Calculated properties

| crystal | symmetry | case | method | remark | result | experiment |
|---|---|---|---|---|---|---|
| ScLiBr4 | P2/m | - | r2SCAN+rVV10 | - | bulk modulus 18 GPa | - |
| L12 FeNi3 | Pm-3m | (111) surface | DFT-r2SCAN | on (111), next to Fe and Ni | barrier to splitting adsorbed N2 in r2SCAN 2.05 eV; barrier to splitting gaseous N2 in r2SCAN 1.83 eV; energy of N2's fragments side by side in r2SCAN 0.96 eV; transition-state energy for splitting N2 in r2SCAN 1.826 eV | - |
| ternary skutterudite Ge3Ir2S3 | R-3 | - | DFT-r2SCAN | - | density 8.01 g/cm³; energy above competing phases -104 meV/atom; cohesive energy 4.93 eV/atom | IrGe1.5S1.5 (alloy, skutterudite-type): density 8.12 g/cm³ (298 K, X-ray diffraction) |
| Tl2GeO3 | Cmc2_1 | - | r2SCAN+rVV10 | - | density 8.24 g/cm³; energy above competing phases 5 meV/atom; cohesive energy 4.23 eV/atom | - |
| Mg5TeS4 | I4/mmm | - | DFT-r2SCAN | - | formation energy -1.46 eV/atom | - |
| silver sulfide (Ag2S) | P2_12_12_1 | - | DFT-r2SCAN | - | volume 18.3 Å³/atom | Ag2S (P21/c): volume 18.93 Å³/atom (diffraction) |
| indium vanadate (InVO4) | I-4 | - | DFT-HSE06 | - | theoretical band gap 4.68 eV | - |
| MgAg2SiSe4 | I-42m | neutral V_{Se}, Se-rich | r2SCAN+rVV10 | - | formation energy 2.27 eV | - |
| Bi8Ca8TlK7Cl48 | P-3 | - | HSEsol | - | density 3.00 g/cm³; energy above competing phases 0 meV/atom | - |
| ilmenite-type zinc metagermanate | R-3 | - | HSE06 with spin-orbit coupling where it matters, over all directions | - | mean electron effective mass 0.27 m_e | - |
| Sc5GeTe4 | I4/m | (001) surface | RPBE | - | adsorption energy of H by RPBE 0.26 eV | - |
| PbGeO4 | I4_1/a | - | r2SCAN+rVV10 | - | volume 11.2 Å³/atom | - |
| GaPO4 | I-4 | no spin | DFT-r2SCAN | - | volume 14.9 Å³/atom | GaPO4 (P3121): volume 12.74 Å³/atom (293 K, diffraction) |
| Cu3Ir | Pnma | - | DFT-r2SCAN | - | volume 12.3 Å³/atom | - |
| Ca2NiRh3 | R-3m | - | DFT-r2SCAN | - | density 7.31 g/cm³; energy above competing phases -1 meV/atom; states at Fermi level 0.78 per eV per atom | - |
| Ca4GeN4 | P2_1/c | - | DFT-HSE06 | - | theoretical band gap 2.46 eV | - |
| ErAsTe | Pnma | - | DFT-HSE06 | 4f levels left out | theoretical least direct gap 0.61 eV | - |
| NiGeSb | P2_1/c | (010) surface, treated as non-magnetic | RPBE | - | surface energy 0.62 J/m2 | - |
| GaPd3Ca2 | R-3m | - | DFT-r2SCAN | - | net magnetic moment 0.00 μB/atom | - |
| chalcopyrite cadmium tin phosphide | I-42d | - | DFT-r2SCAN | - | electronic permittivity by r2SCAN 10.57 | electronic permittivity 10 (chalcopyrite) |
| lithium hexahydroxostannate (Li2Sn(OH)6) | P2_1/c | - | the study of doping limits (r2SCAN, against HSE06's band edges) | - | p-type doping limit above the valence-band top 2.26 eV | - |
| PdNa2O2 | Immm | - | a fit to the RPA's screening (on r2SCAN's bands) | - | inverse range of the screening 1.28 Å⁻¹ | - |
| Sn3SrO4 | P-62c | - | DFT-HSE06 | - | theoretical least direct gap 2.39 eV; density 5.78 g/cm³; energy above competing phases 81 meV/atom | - |
| ZnY2S4 thiospinel | - | neutral V_{Zn} | DFT-r2SCAN | - | change of the net moment by a vacancy 0.00 μB | - |
| Os2YSiC | Cmcm | - | r2SCAN+rVV10 | - | formation energy -0.58 eV/atom | - |
| silver thioarsenate (Ag3AsS4) | Pmn2_1 | - | DFT-r2SCAN | - | shear modulus 12 GPa; Young's modulus 34 GPa | - |
| thiospinel Rh2CoS4 | - | - | r2SCANh | - | largest atomic moment 2.39 μB; magnetisation 0.00 T; lead of parallel spins over the best other order -47 meV per magnetic atom | - |
| C15 Mo2Zr | - | - | DFT-r2SCAN | −3.16 eV and −2.43 eV on other faces | adsorption energy of O by r2SCAN -3.38 eV | - |
| Al3PdHf2 | P6_3/mmc | (11-20) surface | DFT-r2SCAN | - | surface energy 1.87 J/m2 | - |
| Cd3Mg2Se5 | I-4m2 | - | r2SCAN+rVV10 | - | shear modulus 15 GPa; Young's modulus 42 GPa | - |
| bismuth oxytelluride (Bi2O2Te) | I4/mmm | P_{O} | a hydrogen-like model (on r2SCAN's band mass) | a hydrogen-like estimate | defect's acceptor level, above the valence-band top 0.00 eV; defect's deepest level, from the nearer band edge 0.00 eV | - |
| BeLiBO3 | P-1 | - | r2SCAN+rVV10 | - | volume 8.3 Å³/atom | volume 8.54 Å³/atom (293 K, diffraction) |